Computed values

LDA predicts that ZnGe$_2$SnTe$_5$ (space group P3m1) (remark: doubtful: it includes the strain energy of another functional's geometry) has a ΔE$_f$ of -0.09 eV atom⁻¹.

GW (G₀W₀@PBE) predicts that NaCl-type SrS has a computed E$_g$ of 4.14 eV. As measured, it has a band gap of 4.1 eV (298 K).

PBEsol predicts that KMnF$_3$ (space group P4/mmm) (on the lattice of KFeF3) has a total magnetic moment per atom of 0.00 μ_B/atom.

MACE-MPA-0 (machine-learned potential) gives Sr$_2$HfZrO$_6$ (space group I4/m) (+1.6% biaxial strain in the (001) plane, other dimensions held) a strain energy of 7.227 meV per atom and a mean in-plane stress σ$_∥$ (positive = tensile) of 4.939 GPa.

r2SCAN+D3(BJ) gives moschelite (HgI) a density of 7.595 g/cm3, a nearest-neighbor distance averaged over all atoms of 2.697 Å, a unit-cell parameter a of 4.933 Å, a cell length c of 11.77 Å and a mean radius of the first coordination shell around the iodine site of 2.768 Å. Measurements on it find a density of 7.7 g/cm³ (tetragonal, X-ray density) and a = 4.897, c = 11.649 Å (150 K, diffraction).

TPSS predicts that Ga2InB3N6 (space group P3m1) has a computed direct band gap of 0.450 eV.

PBE+U gives K4CaCo3F12 (space group P-1) a ΔE$_f$ of -2.93 eV atom⁻¹.

SevenNet-0 (machine-learned potential) predicts that Y$_3$TlZnP$_4$ (space group P$\bar{4}$3m) (+0.8% uniaxial strain along [111]) has a mean atomic volume of 30.2 Å³/atom.

PBE predicts that cubic Cs$_3$Sb has a mean atomic volume of 51.1 Å³/atom.

PBE+D3(BJ) gives FeZnAsCl (space group Cm) (-1.2% biaxial strain in the (001) plane) (remark: doubtful) a mean density of states in a window of roughly ±0.4 eV centred on E$_F$ of 0.715 states/eV per atom.

PBE gives ErFe₂RhGe₂ (space group Cmmm) a mean atomic volume of 15.6 Å³/atom.

PBE+D3 gives Hg$_2$Cd$_5$S$_6$Te (space group R3m) a ΔE$_f$ of -0.51 eV atom⁻¹.

SevenNet-0 (machine-learned potential) predicts that CrVCN (space group R3m) has a mean atomic volume of 8.7 Å³/atom.

PBE predicts that Li$_2$BiVO$_6$ (space group P4/m) (at 6 GPa) has a mean atomic volume of 11.1 Å³/atom.

PBEsol gives MnCoPt$_2$ (space group Pmmm) (-3.6% uniaxial strain along [100], other dimensions held) a nearest-neighbor distance averaged over all atoms of 2.603 Å, a shortest Co–neighbor distance in the first coordination shell of 2.603 Å and a maximum distance from Co to its first-shell neighbors of 2.696 Å.

LDA (VWN) gives Co2MnTi (space group Fm-3m) (on the lattice of Co2MnGa) a computed E$_g$ of 0.00 eV.